- cubic cesium iodide: GGA-PBE volume per atom 50.9 Å³/atom [expt.: volume = 47.62 Å³/atom (diffraction)]
- ordered Zr0.25Ti0.75N (C2/m): GGA-PBEsol volume per atom 10.0 Å³/atom
- In2Al5AsSb3P3 (Cm): GGA-PBEsol volume per atom 25.4 Å³/atom
- InGa3P2Sb2 (Cm): MACE-MPA-0 (machine-learned potential) volume per atom 26.7 Å³/atom